Computed values

Task: estimate the GLLB-SC result for monoclinic W₂MoS₄Se₂ (space group Cm, #8).
Answer: calculated max. energy gap near EF 1.303 eV and calculated energy separation between the highest filled and lowest empty states 1.303 eV

In the lab, undoped ZnTe (zincblende, F-43m) shows a band gap of 2.28 eV (300 K).
Q: What does DFT-PBE give for a neutral Te vacancy in tetragonal zinc telluride (space group I4̄m2, #119) (biaxial ε∥ = -1.2% on (001), 32 atoms/cell)?
A: The calculated max. energy gap near EF is 1.469 eV and the calculated energy separation between the highest filled and lowest empty states is 1.469 eV.

As measured, undoped MgBr2 (P-3m1) has a band gap of 8.2 eV.
Task: estimate the BLYP+D3(BJ) result for a Te-for-Br substitution in CdI2-type magnesium dibromide (space group P3̄m1, #164) (biaxial ε∥ = -0.5% on (0001), doping level 1/18).
Answer: calculated max. energy gap near EF 3.555 eV and calculated energy separation between the highest filled and lowest empty states 0.000 eV

When undoped MgSe (zinc blende, F-43m) is measured, the band gap is 4.05 eV (300 K).
Q: What does PBE+D3 give for As substituting for Se in rock-salt MgSe (space group Fm-3m) (1 in 27)?
A: The calculated max. energy gap near EF is 1.454 eV and the calculated energy separation between the highest filled and lowest empty states is 0.000 eV.

Q: What does mBJ give for monoclinic Al₄GeO₈ (space group C2/m, #12)?
A: The calculated max. energy gap near EF is 5.909 eV and the calculated energy separation between the highest filled and lowest empty states is 5.909 eV.

Task: estimate the DFT-PBEsol result for monoclinic MgCdZn₂O₄ (space group Cm, #8).
Answer: calculated max. energy gap near EF 0.839 eV and calculated energy separation between the highest filled and lowest empty states 0.839 eV

Task: estimate the DFT-r2SCAN result for a Sn-for-Sc substitution (site 3 of 4) in monoclinic YSc₄InN₆ (space group Cm, #8) (sublattice concentration 1/8).
Answer: calculated max. energy gap near EF 1.274 eV and calculated energy separation between the highest filled and lowest empty states 0.000 eV

Task: estimate the r²SCAN+D4 result for hexagonal RbBiTe₂ (space group P6₃/mmc, #194).
Answer: calculated max. energy gap near EF 1.359 eV and calculated energy separation between the highest filled and lowest empty states 1.359 eV

Task: estimate the HSE06@PBE result for an ultrathin sheet of GeSb₂Se₂Te₂.
Answer: calculated max. energy gap near EF 0.943 eV and calculated energy separation between the highest filled and lowest empty states 0.943 eV

Task: estimate the DFT-HSE06 result for the neutral N self-interstitial in rhombohedral ordered Ga₀.₅Al₀.₅N (space group R3̄m, #166) (calculated in a cell of 32 atoms).
Answer: calculated max. energy gap near EF 2.333 eV, calculated energy separation between the highest filled and lowest empty states 0.000 eV, total magnetic moment per cell 0.997 Bohr magnetons and largest on-site spin moment 0.209 Bohr magnetons

Q: What does DFT-PBEsol give for a neutral Sc vacancy in ScInN2 (space group R-3m) (28-atom cell)?
A: The calculated max. energy gap near EF is 2.232 eV and the calculated energy separation between the highest filled and lowest empty states is 0.000 eV.

Task: estimate the DFT-HSE06 result for N substituting for O (next to 2 Si) in TiSi2O6 (space group C222) (16.7% N).
Answer: calculated max. energy gap near EF 2.166 eV, calculated energy separation between the highest filled and lowest empty states 2.142 eV, total magnetic moment per cell 1 Bohr magnetons and largest on-site spin moment 0.534 Bohr magnetons

Q: What does DFT-r2SCAN give for the neutral Ge self-interstitial in β-trigermanium tetranitride (space group P6₃/m, #176) (calculated in a cell of 42 atoms)?
A: The calculated max. energy gap near EF is 2.725 eV and the calculated energy separation between the highest filled and lowest empty states is 0.000 eV.

Task: estimate the PBE0 result for rhombohedral ordered CdS₀.₆Se₀.₄ (space group R3m, #160).
Answer: calculated max. energy gap near EF 2.343 eV and calculated energy separation between the highest filled and lowest empty states 2.343 eV

Task: estimate the HSE06@PBE result for cotunnite-type calcium dihydride.
Answer: calculated max. energy gap near EF 4.200 eV and calculated energy separation between the highest filled and lowest empty states 4.200 eV

Measurements on Al0.75Ga0.25N (alloy, wurtzite, P63mc) find a band gap of 5.25 eV (film, 300 K, deep-UV photoluminescence).
Task: estimate the PBE+D3 result for C substituting for N in GaAl3N4 (space group P-43m) (25% C).
Answer: calculated max. energy gap near EF 1.755 eV and calculated energy separation between the highest filled and lowest empty states 0.000 eV

Experiment gives undoped CsMgCl3 (P63/mmc) a band gap of 8.5 eV.
Task: estimate the DFT-HSE06 result for a neutral Cl vacancy in hexagonal CsMgCl3 (space group P63/mmc) (30-atom cell).
Answer: calculated max. energy gap near EF 4.105 eV, calculated energy separation between the highest filled and lowest empty states 1.455 eV, total magnetic moment per cell 1 Bohr magnetons and largest on-site spin moment 0.048 Bohr magnetons

Task: estimate the DFT-PBE result for a neutral O vacancy (next to 3 Al and 1 Cu) in trigonal ScCu₂AlO₄ (space group P3̄m1, #164) (calculated in a cell of 32 atoms).
Answer: calculated max. energy gap near EF 1.814 eV and calculated energy separation between the highest filled and lowest empty states 1.814 eV

Experiment gives SiO2 (phase not stated) a band gap of 9.0 eV (indirect).
Task: estimate the HSE06+D3(BJ) result for monoclinic silicon(IV) oxide (space group C2, #5).
Answer: calculated max. energy gap near EF 7.451 eV and calculated energy separation between the highest filled and lowest empty states 7.451 eV

Q: What does LAK give for a neutral P vacancy (site 4 of 6) in trigonal InGa₃Al₂P₆ (space group P3m1, #156) (calculated in a cell of 36 atoms)?
A: The calculated max. energy gap near EF is 0.252 eV and the calculated energy separation between the highest filled and lowest empty states is 0.000 eV.

Measurements on undoped LiNbO3 (R3c) find an optical gap of 3.8 eV (single crystal, onset of fundamental absorption, approximate).
Q: What does DFT (LDA) give for a neutral F interstitial defect in rhombohedral lithium metaniobate (space group R3c, #161) (calculated in a cell of 40 atoms)?
A: The calculated max. energy gap near EF is 2.202 eV and the calculated energy separation between the highest filled and lowest empty states is 0.439 eV.

Task: estimate the rSCAN result for a S-for-Te substitution (next to 1 Bi and 2 Sb) in a sheet of BiSbTe₃ (sublattice concentration 1/12).
Answer: calculated max. energy gap near EF 1.032 eV and calculated energy separation between the highest filled and lowest empty states 1.032 eV

In the lab, KAg3Se2 (C2/m) shows a band gap of 1.0 eV (powder, UV-vis spectroscopy).
Q: What does PBE0 give for KAg3Se2 (space group C2/m)?
A: The calculated max. energy gap near EF is 1.530 eV and the calculated energy separation between the highest filled and lowest empty states is 1.530 eV.

Experimentally, Mo0.5W0.5Se2 (monolayer, P63/mmc) has an optical gap of 1.65 eV (monolayer, 12 K, photoluminescence).
Q: What does HSE06@PBE give for hexagonal ordered Mo₀.₅W₀.₅Se₂ (space group P6̄m2, #187)?
A: The calculated max. energy gap near EF is 1.247 eV and the calculated energy separation between the highest filled and lowest empty states is 1.247 eV.

Q: What does DFT-r2SCAN give for SiGe5N8 (space group Pm)?
A: The calculated max. energy gap near EF is 2.864 eV and the calculated energy separation between the highest filled and lowest empty states is 2.864 eV.

Task: estimate the DFT-HSE06 result for a sheet of Hf2ZrS3Se3.
Answer: calculated max. energy gap near EF 1.406 eV and calculated energy separation between the highest filled and lowest empty states 1.406 eV

In experiments on Si0.5Ge0.5 (alloy, amorphous), the optical gap is 1.45 eV (film, hydrogenated a-Si,Ge:H, about 50 at.% Ge, glow discharge, Tauc plot).
Q: What does DFT-HSE06 give for trigonal ordered Si₀.₅Ge₀.₅ (space group P3m1, #156) (+1.5% biaxial strain in the (0001) plane ({111} of the parent cubic lattice))?
A: The calculated max. energy gap near EF is 1.057 eV and the calculated energy separation between the highest filled and lowest empty states is 1.057 eV.

In experiments on Ga0.5Al1.5O3 (alloy, R-3c), the band gap is 7.88 eV (film, XPS energy-loss onset).
Task: estimate the DFT-PBEsol result for a Cd-for-Ga substitution in rhombohedral ordered Ga₀.₅Al₁.₅O₃ (space group R3, #146) (sublattice concentration 1/4).
Answer: calculated max. energy gap near EF 4.087 eV and calculated energy separation between the highest filled and lowest empty states 0.000 eV

In experiments on undoped MgTe (F-43m), the band gap is 3.67 eV (2 K).
Q: What does DFT-PBEsol give for a neutral Te interstitial in MgTe (space group Cmc21) (under +1.5% of biaxial strain in the (10-10) plane, 32-atom cell)?
A: The calculated max. energy gap near EF is 1.665 eV and the calculated energy separation between the highest filled and lowest empty states is 1.665 eV.

Task: estimate the HSE06@PBE result for La substituting for Y (site 1 of 3) in Y3LuO6 (space group R3) (1 in 9).
Answer: calculated max. energy gap near EF 6.032 eV and calculated energy separation between the highest filled and lowest empty states 6.032 eV

Experimentally, Hf0.5Ti0.5O2 (orthorhombic, Pbcn) has an optical gap of 3.42 eV (film, annealed, indirect allowed transition, XPS Hf:Ti 0.38:0.62, optical absorption).
Task: estimate the DFT-HSE06 result for a Nb-for-Ti substitution in tetragonal ordered Hf₀.₅Ti₀.₅O₂ (space group I4̄m2, #119) (sublattice concentration 1/5).
Answer: calculated max. energy gap near EF 3.505 eV and calculated energy separation between the highest filled and lowest empty states 0.000 eV

Task: estimate the mBJ result for InYAl2N4 (space group P3m1).
Answer: calculated max. energy gap near EF 2.435 eV and calculated energy separation between the highest filled and lowest empty states 2.435 eV